Simulation summary

When VNaO3 (Cc) is measured, the volume is 13.74 Å³/atom (diffraction). Calculations on α-VNaO₃ with GGA-PBE yield a mean atomic volume of 15 A^3/atom.
Calculations on La₄SrSb₄Te (space group I4/mmm) with r²SCAN yield a mean atomic volume of 36 A^3/atom.
Calculations on CsOsO3 (space group P-6m2) with r²SCAN yield a mean atomic volume of 18 A^3/atom.
Calculations on GaBeAsTe (space group Pca2₁) with r²SCAN yield a mean atomic volume of 23 A^3/atom.